{"formula": "monoclinic brownmillerite KBiFe2O5", "xc": "r²SCAN+U", "ΔH_f [eV per atom]": -1.7}
{"formula": "NaMgF3", "sg": "Cmcm", "xc": "r²SCAN+rVV10", "density [g/cm³]": 3.22, "E_hull (compound itself excluded from the hull) [meV/atom]": 26, "cohesive energy of the solid [eV per atom]": 4.64, "experiment": "NaMgF3 (neighborite, Pnma): density 3.058 g/cm³ (X-ray density)"}
{"formula": "AgCuS", "sg": "#63", "xc": "r2SCAN meta-GGA", "V/N [Å^3/atom]": 19, "experiment": "volume 18.00 Å³/atom (diffraction)"}
{"formula": "BaNi2TeO6", "sg": "P-31m", "xc": "r²SCAN+U", "calculated bandgap energy [eV]": 2.7}
{"formula": "Li3Ru", "sg": "#63", "xc": "r2SCAN meta-GGA", "density [g/cm³]": 3.07, "cohesive energy of the solid [eV per atom]": 2.17, "density of states at the Fermi level [per eV per atom]": 0.599}
{"formula": "NbBeB", "sg": "Pmma", "xc": "r2SCAN meta-GGA", "density [g/cm³]": 6.17, "E_hull (compound itself excluded from the hull) [meV/atom]": 90, "cohesive energy of the solid [eV per atom]": 6.10, "density of states at the Fermi level [per eV per atom]": 0.12}
{"formula": "TlCdO2Cl", "sg": "R-3m", "xc": "rev-vdW-DF2", "calculated smallest valence-to-conduction band separation at the same k-point [eV]": 0.33}
{"formula": "Li4SiO4", "sg": "Cmcm", "xc": "r2SCAN meta-GGA", "energy liberated on incorporation of O2 [eV per molecule]": 0.00, "energy liberated on incorporation of CO2 [eV per molecule]": 1.73, "O2 mass uptake (step 1) [%]": 0.0, "CO2 mass uptake (step 1) [%]": 36.7}